First-principles data

According to DFT-PBEsol, monoclinic N5NbTi4 in C2/m, #12 (+2% biaxial strain in the (010) plane) has an average volume per atom of 9.8 Å³/atom.
According to GFN1-xTB (tight binding), wurtzite CuCl in P63mc (-1.5% biaxial strain in the (0001) plane) (remark: without LO-TO splitting) has a maximum zone-center phonon frequency (no LO-TO splitting) of 260 cm-1. Measurements on unstrained CuCl (F-43m) find a highest zone-centre phonon of 173 cm⁻¹ (single crystal, 80 K, Raman).
According to DFT-PBE, hexagonal Fe3LaSn2 in P6/mmm, #191 (+1.6% biaxial strain in the (0001) plane) has a net magnetic moment μ of 1.03 μB per atom.
According to DFT-PBE, monoclinic B4FeNiW4 in C2/m, #12 (+1.5% biaxial strain in the (100) plane) has a calculated band gap Eg of 0.00 eV.
At the WC level, rhombohedral Ge2PbSi in R3m, #160 (+2.4% uniaxial strain along [0001], other dimensions held) shows an electronic density of states near the Fermi level (within about 0.2 eV) of 0.166 states/eV per atom and a Fermi-surface average of vF of 6.588 10⁵ m/s.
At the DFT-PBE level, HfZr3Se8 in I-42m shows a calculated smallest direct gap of 0.727 eV.
At the LAK level, rhombohedral C5CrTi4 in R-3m, #166 shows a net magnetic moment μ of 0.17 μB per atom.
At the DFT-HSE06 level, Ge2BiSbTe5 in Cm (remark: doubtful: the gap is so narrow that the bands may be crossed or inverted) shows a calculated band gap Eg of 0.11 eV.
According to DFT-PBE, cubic Cr4FeMnS8 in F-43m, #216 (-3% uniaxial strain along [110]) (remark: not the ground state; doubtful: the average over energy may be far from the value at the Fermi level itself, and can even change the other way) has an electronic density of states near the Fermi level (within about 0.4 eV) of 0.433 states/eV per atom and a spin polarization around the Fermi energy of -23.41 %.
According to r2SCAN+D3(BJ), orthorhombic CuO4Sn3 in Pmm2, #25 has a ΔHf of -1.15 eV atom⁻¹.
According to DFT (LDA), cubic gallium monotelluride in F-43m, #216 has an electronic density of states near the Fermi level (within about 0.2 eV) of 0.908 states/eV per atom, a Fermi-surface average of vF of 4.320 10⁵ m/s and a relative energy vs. the P-6m2 polymorph of 342.1 meV atom⁻¹.
At the RPBE level, tetragonal CTe2Ti2 in I4/mmm, #139 (at 6 GPa) shows an electronic density of states near the Fermi level (within about 0.2 eV) of 0.662 states/eV per atom.
At the DFT-PBEsol level, PtNiGeSi in P21 shows a D(EF) of 0.387 states/eV per atom.
At the CHGNet 0.3.0 (machine-learned potential) level, antifluorite dirubidium telluride in Fm-3m, #225 shows an average volume per atom of 53.1 Å³/atom.
At the rev-vdW-DF2 level, orthorhombic cobalt monoboride in Pnma, #62 (-0.75% biaxial strain in the (001) plane) (remark: doubtful) shows an electronic density of states near the Fermi level (within about 0.2 eV) of 0.161 states/eV per atom.
According to PBE+U, double perovskite Ba2NiMoO6 in Fm-3m has a cell length a of 8.133 Å. In the lab, it shows a = 8.049 Å (diffraction).